Simulation summary

## orthorhombic In3PSb2 (Imm2), (010) face, 20.1 Å film
DFT (PBEsol) results
mean nearest-neighbour distance: 2.637 Å
film thickness measured between the outermost atomic centers: 18.35 Å
smallest interatomic separation: 2.523 Å

## InSc2N3, (001)-oriented film, about 10 Å thick ({110} on the underlying cubic axes)
r2SCAN meta-GGA results
VBM depth below vacuum: 3.81 eV

## Ti2NbN3 (I4/mmm)
r2SCAN meta-GGA results
density of states within about 0.2 eV of the Fermi energy: 0.426 states/eV per atom

## B19 AuTi martensite, (110) face, 7.3 Å film
DFT (PBEsol) results
density of states within about 0.2 eV of the Fermi energy: 1.075 states/eV per atom
spin polarisation near the Fermi level: 25.82 %
largest on-site spin moment: 0.694 μB

## W
DFT (PBE) results
density of states within about 0.2 eV of the Fermi energy: 0.445 states/eV per atom
average band velocity magnitude at EF: 8.237 10⁵ m/s

## tetragonal Si2CGe (P-4m2), neutral germanium-site vacancy (V(Ge)), 32-atom cell
DFT (PBEsol) results
average outward breathing displacement of the defect's nearest neighbours: -0.258 Å
displacement d_max of the most displaced host atom: 0.459 Å

## Zr3Al (P63/mmc), (0001) surface, 10.0 Å film
rSCAN results
density of states within about 0.2 eV of the Fermi energy: 1.420 states/eV per atom

## AlB2-type YB2 (P6/mmm)
r2SCAN meta-GGA results
volume: 12.1 Å³ per atom
experimental value: volume = 11.98 Å³/atom (diffraction)

## monoclinic NbTiSiGe (Cm)
r2SCAN meta-GGA results
formation energy: -0.42 eV atom⁻¹

## rhombohedral Bi2Se3 (R-3m), two-dimensional structure, 1 layer
SevenNet-l3i5+D3(BJ) (machine-learned potential) results
energy of cleavage: 0.39 J/m2

## tetragonal ZnBaAsF (P4/nmm)
HSE06@PBE results
calculated electronic band gap: 0.93 eV

## orthorhombic SiO2 (Ima2), neutral silicon-site vacancy (V(Si)), 48-atom cell, O-rich
DFT (PBE) results
remark: doubtful: it includes the strain energy of another functional's geometry
defect formation enthalpy ΔHf: 7.22 eV

## Hf4S5Se2Te (Cm)
PET-MAD-S 1.6 (machine-learned potential) results
GH: 28.56 GPa
E_VRH: 70.54 GPa
Γ-point frequency of the computational cell's topmost phonon branch: 310.6 1/cm

## rhombohedral Bi2Te3 (R-3m), neutral bismuth on the tellurium site (Bi(Te)) (6-fold site), 35-atom cell, Te-rich
PBE+D4 results
remark: doubtful: it includes the strain energy of another functional's geometry
defect formation enthalpy ΔHf: 1.83 eV

## orthorhombic Sn2CuAg5 (Pmm2), neutral silver-site vacancy (V(Ag)) (site 2 of 3), 32-atom cell
DFT (PBE) results
average outward breathing displacement of the defect's nearest neighbours: -0.050 Å
displacement d_max of the most displaced host atom: 0.146 Å

## HfCoGa (P-62m), (10-10) surface, 6.0 Å film
DFT (PBEsol) results
calculated electronic band gap: 0.00 eV

## tetragonal Al3Co (P4/mmm), substitutional gold impurity at the cobalt site (Au(Co)), 1 in 8
r2SCAN meta-GGA results
density of states within about 0.4 eV of the Fermi energy: 0.423 states/eV per atom

## rhombohedral Al3NiCo (R3m), substitutional zinc impurity at the nickel site (Zn(Ni)), 14.3% Zn
PW91 results
density of states within about 0.4 eV of the Fermi energy: 0.766 states/eV per atom
spin polarisation near the Fermi level: -32.01 %
total spin moment per cell: 8.847 μB
largest on-site spin moment: 1.223 μB

## cubic In (Im-3m), (001) face, 11.2 Å film
r²SCAN+D4 results
surface energy σ: 0.53 J/m2
experimental value: In (I4/mmm): mean surface energy = 0.6 J/m²

## trigonal Al2InCaAs (P3m1), neutral aluminum-site vacancy (V(Al)) (4-fold site), 30-atom cell
DFT (PBE) results
average outward breathing displacement of the defect's nearest neighbours: -0.361 Å
displacement d_max of the most displaced host atom: 0.579 Å

## tetragonal W2Nb (I4/mmm)
DFT (PBE) results
density of states within about 0.4 eV of the Fermi energy: 0.437 states/eV per atom

## monoclinic SnGeSi4O12 (C2)
DFT (PBEsol) results
average electron effective mass: 0.61 m0

## Janus SnSSe (P3m1), sheet, 3 layers
PBE+D3(BJ) results
energy of cleavage: 0.36 J/m2

## cubic Si3As4 (P-43m)
DFT (PBE) results
formation energy: -0.01 eV atom⁻¹